First-principles data

ScCrF5 in C2/m, No. 12
functional: r²SCAN+U+rVV10
remark: the magnetic order is undecided
max. atomic moment: 3.04 Bohr magnetons
magnetisation μ_0M: 0.45 T
ferromagnetic stabilization energy relative to the lowest competing magnetic order: 0.0 meV per magnetic atom

TiOF in Cmmm, No. 65
functional: r²SCAN+rVV10
max. atomic moment: 0.70 Bohr magnetons
magnetisation μ_0M: 0.00 T
ferromagnetic stabilization energy relative to the lowest competing magnetic order: -44 meV per magnetic atom

Sc7Cl12 in R3
functional: DFT (r2SCAN)
max. atomic moment: 0.52 Bohr magnetons
magnetisation μ_0M: 0.00 T

LaMn3Cr4O12 in Im-3, No. 204
functional: DFT-PBE
max. atomic moment: 3.19 Bohr magnetons
magnetisation μ_0M: 0.00 T
ferromagnetic stabilization energy relative to the lowest competing magnetic order: -51 meV per magnetic atom

Y2NiSi2 in C2/m, No. 12
functional: DFT (r2SCAN)
max. atomic moment: 0.18 Bohr magnetons
magnetisation μ_0M: 0.08 T
Fermi-level spin polarization magnitude: 35 %
ferromagnetic stabilization energy relative to the lowest competing magnetic order: 3.3 meV per magnetic atom

Fe2NiSi in F-43m
functional: DFT (r2SCAN)
max. atomic moment: 2.90 Bohr magnetons
magnetisation μ_0M: 1.42 T
Fermi-level spin polarization magnitude: 20 %
experiment: saturation moment per atom = 1.025 μB (inverse Heusler, Hg2CuTi type, SQUID magnetometry)

CsTlFe2O4 in R-3, No. 148
functional: r²SCAN+U
max. atomic moment: 3.69 Bohr magnetons
magnetisation μ_0M: 0.00 T
ferromagnetic stabilization energy relative to the lowest competing magnetic order: -324 meV per magnetic atom

CdI2-type CoBr2
functional: r²SCAN+rVV10
max. atomic moment: 2.58 Bohr magnetons
magnetisation μ_0M: 0.00 T
ferromagnetic stabilization energy relative to the lowest competing magnetic order: -4.6 meV per magnetic atom
experiment: ordered moment = 2.8 μB (for Co, neutron diffraction)

Sr3ZnRhO6 in R-3c, No. 167
functional: DFT (r2SCAN)
remark: the magnetic order is undecided
max. atomic moment: 0.49 Bohr magnetons
magnetisation μ_0M: 0.08 T
Fermi-level spin polarization magnitude: 100 %
experiment: ordered moment = 0.7 μB (for Rh, by neutron diffraction, on a powder)

Fe2Cr3O8 in P4332
functional: r²SCAN+U
remark: the magnetic order is undecided
max. atomic moment: 3.74 Bohr magnetons
magnetisation μ_0M: 0.17 T
Fermi-level spin polarization magnitude: 100 %
ferromagnetic stabilization energy relative to the lowest competing magnetic order: -119 meV per magnetic atom

Ba3Fe4MoO12 in C2, No. 5
functional: r²SCAN+U
max. atomic moment: 3.65 Bohr magnetons
magnetisation μ_0M: 0.00 T
ferromagnetic stabilization energy relative to the lowest competing magnetic order: -314.5 meV per magnetic atom

Li2SrOs2O7 in I4/mmm, No. 139
functional: DFT (r2SCAN)
max. atomic moment: 1.03 Bohr magnetons
magnetisation μ_0M: 0.00 T

Rb2NiPdF6 in Pmma, No. 51
functional: r²SCAN+U
max. atomic moment: 1.72 Bohr magnetons
magnetisation μ_0M: 0.00 T
ferromagnetic stabilization energy relative to the lowest competing magnetic order: -259 meV per magnetic atom

CoF2 in P-3m1, No. 164
functional: r²SCAN+rVV10
max. atomic moment: 2.61 Bohr magnetons
magnetisation μ_0M: 0.52 T
ferromagnetic stabilization energy relative to the lowest competing magnetic order: -18 meV per magnetic atom
experiment: CoF2 (rutile, P42/mnm): ordered moment = 2.57 μB (powder, for Co, neutron diffraction)

NaMn2PO in P4mm, No. 99
functional: DFT (r2SCAN)
max. atomic moment: 3.63 Bohr magnetons
magnetisation μ_0M: 0.00 T
ferromagnetic stabilization energy relative to the lowest competing magnetic order: -488 meV per magnetic atom

NiCrF6 in Pn-3, No. 201
functional: r²SCAN+U
remark: the magnetic order is undecided
max. atomic moment: 1.77 Bohr magnetons
magnetisation μ_0M: 0.00 T
ferromagnetic stabilization energy relative to the lowest competing magnetic order: -4 meV per magnetic atom

GdRe4GeSi in Amm2, No. 38
functional: DFT (r2SCAN)
max. atomic moment: 7.07 Bohr magnetons
magnetisation μ_0M: 0.00 T
Fermi-level spin polarization magnitude: 0.0 %
ferromagnetic stabilization energy relative to the lowest competing magnetic order: -3 meV per magnetic atom

Fe5Pt3N in I-4m2, No. 119
functional: DFT (r2SCAN)
max. atomic moment: 3.30 Bohr magnetons
magnetisation μ_0M: 1.68 T
Fermi-level spin polarization magnitude: 64 %
ferromagnetic stabilization energy relative to the lowest competing magnetic order: 41 meV per magnetic atom

Li2MnSe2 in R-3m, No. 166
functional: r²SCAN+rVV10
max. atomic moment: 4.19 Bohr magnetons
magnetisation μ_0M: 0.00 T
ferromagnetic stabilization energy relative to the lowest competing magnetic order: -211.9 meV per magnetic atom

Ba3TiS5 in P63/mcm, No. 193
functional: r²SCAN+rVV10
max. atomic moment: 0.09 Bohr magnetons
magnetisation μ_0M: 0.01 T
Fermi-level spin polarization magnitude: 7 %
ferromagnetic stabilization energy relative to the lowest competing magnetic order: 6 meV per magnetic atom

FeF3 in R32
functional: r²SCAN+U
max. atomic moment: 4.06 Bohr magnetons
magnetisation μ_0M: 0.00 T
ferromagnetic stabilization energy relative to the lowest competing magnetic order: -63.8 meV per magnetic atom
experiment: FeF3 (R-3c): saturation magnetisation = 0.004 T (300 K); FeF3 (pyrochlore, Fd-3m): ordered moment = 3.32 μB (for Fe, neutron diffraction)

RbCoFeF7 in P4mm
functional: DFT (r2SCAN)
max. atomic moment: 3.92 Bohr magnetons
magnetisation μ_0M: 0.00 T
ferromagnetic stabilization energy relative to the lowest competing magnetic order: -203.3 meV per magnetic atom

Fe4Co8Ge3Si in Pm-3m, No. 221
functional: DFT (r2SCAN)
max. atomic moment: 3.14 Bohr magnetons
magnetisation μ_0M: 1.53 T
Fermi-level spin polarization magnitude: 99 %
ferromagnetic stabilization energy relative to the lowest competing magnetic order: 122 meV per magnetic atom

NaCrO2 in R3m, No. 160
functional: r²SCAN+U
max. atomic moment: 2.44 Bohr magnetons
magnetisation μ_0M: 0.00 T
ferromagnetic stabilization energy relative to the lowest competing magnetic order: -28 meV per magnetic atom

CuMg9O10 in P-3m1, No. 164
functional: DFT-PBE
max. atomic moment: 0.42 Bohr magnetons
magnetisation μ_0M: 0.06 T
Fermi-level spin polarization magnitude: 92 %
ferromagnetic stabilization energy relative to the lowest competing magnetic order: 0.0 meV per magnetic atom

LiMg2MnO4 in C2/m, No. 12
functional: DFT-PBE
max. atomic moment: 3.35 Bohr magnetons
magnetisation μ_0M: 0.63 T
Fermi-level spin polarization magnitude: 100 %
ferromagnetic stabilization energy relative to the lowest competing magnetic order: 77 meV per magnetic atom

Cr3O2F5 in C2/c, No. 15
functional: r²SCAN+U
max. atomic moment: 2.35 Bohr magnetons
magnetisation μ_0M: 0.00 T
ferromagnetic stabilization energy relative to the lowest competing magnetic order: -19 meV per magnetic atom

Fe5Al3O12 in P1, No. 1
functional: DFT-PBE
max. atomic moment: 3.63 Bohr magnetons
magnetisation μ_0M: 0.90 T

RbMg2Mn2As3 in P4mm, No. 99
functional: DFT (r2SCAN)
max. atomic moment: 4.07 Bohr magnetons
magnetisation μ_0M: 0.00 T
ferromagnetic stabilization energy relative to the lowest competing magnetic order: -341 meV per magnetic atom

Co6AsP2 in Amm2
functional: DFT (r2SCAN)
max. atomic moment: 1.56 Bohr magnetons
magnetisation μ_0M: 0.00 T
Fermi-level spin polarization magnitude: 0.0 %
ferromagnetic stabilization energy relative to the lowest competing magnetic order: -15 meV per magnetic atom

K3Cu2O4 in Cmcm
functional: DFT (r2SCAN)
max. atomic moment: 0.58 Bohr magnetons
magnetisation μ_0M: 0.00 T
ferromagnetic stabilization energy relative to the lowest competing magnetic order: -2 meV per magnetic atom

V2CN in P4/mmm, No. 123
functional: DFT (r2SCAN)
max. atomic moment: 1.02 Bohr magnetons
magnetisation μ_0M: 0.00 T
Fermi-level spin polarization magnitude: 0.0 %